DFT results

crystal; symmetry; system; theory; remark; result; observed
orthorhombic SnIn3; Cmmm; point defect Cd_In (next to 10 In and 2 Sn), substitution level 1/24; r2SCAN; doubtful; electronic density of states near the Fermi level (within about 0.4 eV) 0.422 states/eV per atom; -
Ti3Co3Si2Ge; P-6; -; MACE-MPA-0 (machine-learned potential); -; V/N 13.2 Å³/atom; -
orthorhombic ordered Hf0.25Zr0.75O2; Amm2; neutral point defect V_O (site 1 of 6), calculated in a cell of 24 atoms; PBEsol; -; maximum atomic displacement in the host lattice 0.078 Å; -
SnSiC2; P3m1; neutral C vacancy (site 1 of 6), 36-atom cell; PBE; doubtful: the moment doesn't fit the electron count, so bands are partly filled on this k-mesh; "calculated maximum gap around the Fermi energy 0.278 eV; calculated electronic gap between occupied and empty levels 0.000 eV"; -
orthorhombic calcium zirconium sulfide (CaZrS3); Pnma; (010) slab, 7.4 Å slab; LDA; -; ionization energy 5.70 eV; -
face-centered cubic gold; -; (110) slab, 13.2 Å slab; PBE; -; surface energy γ 0.94 J/m^2; Au (fcc, Fm-3m): mean surface energy 1.4 J/m²
orthorhombic SnAgAu2; Cmcm; (010) slab, 10.2 Å slab; LDA (VWN); doubtful: it includes the strain energy of another functional's geometry; surface energy γ 0.70 J/m^2; -
trigonal Al6P5N; P31m; neutral point defect N_P (site 1 of 2), 36-atom supercell, elemental reference states; MACE-MPA-0 (machine-learned potential); -; ΔEf -0.69 eV; -
tetragonal copper aluminium ditelluride (CuAlTe2); I-42d; point defect Hg_Al, substitution level 1/8; PBE+D3(BJ); -; "calculated maximum gap around the Fermi energy 0.959 eV; calculated electronic gap between occupied and empty levels 0.000 eV"; undoped CuAlTe2 (I-42d): band gap 2.18 eV (single crystal, 80 K, absorption edge from transmission and reflection)
TiSnS2Se2; P2/m; Al substituting for Sn, 1 in 4; rev-vdW-DF2; -; electronic density of states near the Fermi level (within about 0.4 eV) 0.320 states/eV per atom; -
orthorhombic ReMo3S8; Pmm2; point defect As_S (site 3 of 4), x_As = 12.5%; r2SCAN+D3(BJ); -; electronic density of states near the Fermi level (within about 0.4 eV) 0.013 states/eV per atom; -
monoclinic AlGa2InO6; Cm; neutral point defect V_O (next to 1 Ga and 2 In), 30-atom supercell, elemental reference states; PBEsol; -; ΔEf 1.88 eV; -
diaspore (HAlO2); Pnma; (010) slab, 5.7 Å slab; PBEsol; -; surface energy γ 1.58 J/m^2; HAlO2 (boehmite, Cmcm): mean surface energy 0.5 J/m² (surface enthalpy)
Al3PAs2; P3m1; -; PBE; -; "cell parameter a 3.998 Å; length of lattice vector c 9.793 Å; mass density 3.207 g/cm³; mean nearest-neighbor separation 2.430 Å; smallest interatomic separation 2.388 Å"; -
4H-germanium; P63/mmc; (0001) slab, 20.0 Å layer with hydrogen surface passivation; HSE06; -; E_vac − E_CBM 3.96 eV; -
hexagonal close-packed zinc metal; -; (10-10) slab, 13.8 Å slab; PBE; -; work function 4.07 eV; Zn (P63/mmc): work function 4.27 eV (approximate, photoelectric threshold)